DFT results

At the DFT-HSE06 level, the Au3InSb2 (1 1 0) surface in I4/mmm (t_film = 11.2 Å) shows an average DOS within approximately ±0.2 eV of the Fermi level of 0.367 states/eV per atom. At the DFT-r2SCAN level, the trigonal potassium hexahydridosilicate (11-20) surface (t_film = 5.3 Å) shows a surface energy σ of 0.43 J/m2. At the DFT-HSE06 level, the barium copper sulfur fluoride (1 0 0) surface in P4/nmm (t_film = 4.0 Å) shows a computed smallest valence-to-conduction band gap at the same k-point of 2.171 eV. Experimentally, bulk BaCuSF (P4/nmm) has a band gap of 3.2 eV (optical measurement). According to MACE-MPA-0 (machine-learned potential), a neutral O interstitial in Ca3CuRhO6 in C2/c (44-atom cell, from the pure elements) has an energy of formation of 0.57 eV. According to DFT-HSE06, the Ti_V defect in Ba2V2O5 in P4/mmm (1/8 substitution) (remark: doubtful: the cells may be in different spin or electronic states, so their differences needn't come from the stated change) has a total magnetic moment per cell of 14.13 μ_B. At the DFT-r2SCAN level, the O_i^0 defect in Ta3Mo2 in P4/mmm (supercell of 40 atoms) shows an average DOS within approximately ±0.4 eV of the Fermi level of 0.730 states/eV per atom. At the HISS level, the (101) surface of Fe2Pt3Ni in P4/mmm (10.4 Å film) (remark: doubtful: it includes the strain energy of another functional's geometry) shows a surface energy σ of 1.74 J/m2. According to MACE-MPA-0 (machine-learned potential), Ba3Ga2GeSi in C2/c has an average volume per atom of 30.9 A^3/atom. At the r²SCAN+D3(BJ) level, a neutral Cl-on-V antisite in VAl2Cl8 in C2/c (44-atom cell) shows a computed largest spacing between adjacent energy levels near the Fermi level of 1.335 eV and a computed E_LUMO − E_HOMO of 0.000 eV. According to MACE-MPA-0 (machine-learned potential), the V_Ni^0 defect (next to 3 Ge and 3 Ni) in Sr2Ni4GeSi in P-3m1 (supercell size: 32 atoms, reference: pure elements) has an energy of formation of 0.48 eV. According to DFT-r2SCAN, the (100) surface of Ta6Nb5 in C2/m (17.6 Å film) has a nearest-neighbor distance averaged over all atoms of 2.768 Å, a film thickness (nucleus to nucleus) of 16.72 Å and a smallest interatomic separation of 2.616 Å. According to MVS, YAg5Al7 in C2 has an average DOS within approximately ±0.4 eV of the Fermi level of 0.228 states/eV per atom.